DFT results

## Sn2Ge2Se3Te (P4/mmm), under 1 GPa pressure
WC results
computed band gap: 0.00 eV

## CaFe2O4-type CaCo2O4
r2SCAN meta-GGA results
remark: doubtful
hole mass (harmonic mean over directions): 7.212 m_e

## In2AlSbAs2 (Imm2)
PET-MAD-S 1.6 (machine-learned potential) results
volume: 28.6 Å³ per atom

## Cr2Te3 (R-3)
r2SCAN meta-GGA results
remark: doubtful: it includes the strain energy of another functional's geometry
energy of formation: -0.46 eV per atom

## ScYLu2O6 (R32)
MACE-MPA-0 (machine-learned potential) results
volume: 13.8 Å³ per atom

## Cu2NF (P-4m2), under 5 GPa pressure
r2SCAN meta-GGA results
volume: 11.1 Å³ per atom

## ordered InP0.8As0.2 (I-4m2)
LAK results
volume: 27.3 Å³ per atom

## RuCo2Si6 (Immm)
PET-OMat-S (machine-learned potential) results
remark: without LO-TO splitting
top optical phonon: 358 cm⁻¹

## MgCdSn2Se4 (P2/m)
rev-vdW-DF2 results
density: 5.771 g/cm³
mean distance to the nearest neighbour: 2.859 Å
lattice constant a: 7.136 Å
lattice constant b: 4.129 Å
lattice constant c: 7.154 Å
β of the conventional cell: 109.6 °

## Ca2In2O5 (Pmm2)
DFT (PBE) results
remark: doubtful: it includes the strain energy of another functional's geometry
energy relative to the Ima2 structure: 47.39 meV/atom

## rutile SnO2 (P42/mnm)
HSE06@PBE results
computed smallest direct gap: 2.344 eV
experiment: band gap 3.8 eV (rutile, powder, UV-vis-NIR diffuse reflectance)

## ThRu2Ge2 (I4/mmm)
r2SCAN+SOC results
density of states within about 0.2 eV of the Fermi level: 0.447 states/eV per atom

## In4NPAs2 (Pm), [010] axis strained uniaxially by +1.2%
PET-OMAD-S (machine-learned potential) results
energy relative to the unstrained cell: 0.922 meV/atom
uniaxial stress, positive in tension: 0.985 GPa

## corderoite (Hg3S2Cl2), under 4 GPa pressure
PET-OMAD-S (machine-learned potential) results
volume: 22.8 Å³ per atom
experiment: Hg3S2Cl2 (I213) at ambient pressure: volume 25.52 Å³/atom (diffraction)

## SrPbTi2O6 (P4/mmm), (001) biaxial strain, ε = +0.75%
DFT (PBEsol) results
remark: doubtful
hole mass (harmonic mean over directions): 1.631 m_e

## ordered ZnSe0.5S0.5 (P-4m2), (001) biaxial strain, ε = -1%
DFT (PBE) results
remark: without LO-TO splitting
top optical phonon: 293 cm⁻¹

## AlB3N2P2 (P3m1)
r2SCAN+rVV10 results
energy of formation: -0.23 eV per atom

## In2AlNSb2 (P3m1)
MACE-MPA-0 (machine-learned potential) results
energy of formation: 0.03 eV per atom

## BaSrTi2O6 (Amm2)
DFT (PBEsol) results
mean electron mass: 0.63 electron masses

## zinc-blende ZnS (F-43m), +2% uniaxial strain along [111], other dimensions held
Stillinger-Weber (force field) results
energy relative to the unstrained cell: 2.470 meV/atom
uniaxial stress, positive in tension: 1.983 GPa

## NaMnBi (P4/nmm), (110) biaxial strain, ε = -1.5%
DFT-LDA results
remark: doubtful: the gap is so narrow that the bands may be inverted
hole mass (harmonic mean over directions): 0.318 m_e

## CuBiF4 (Cmmm), under 12 GPa pressure
DFT (PBEsol) results
remark: doubtful
density of states within about 0.2 eV of the Fermi level: 0.329 states/eV per atom

## Pd3Ni3Sn2 (Pmm2)
DFT (PBEsol) results
volume: 14.2 Å³ per atom

## NiZnSn8 (C222), (100) biaxial strain, ε = +0.75%
r2SCAN meta-GGA results
density of states within about 0.2 eV of the Fermi level: 0.456 states/eV per atom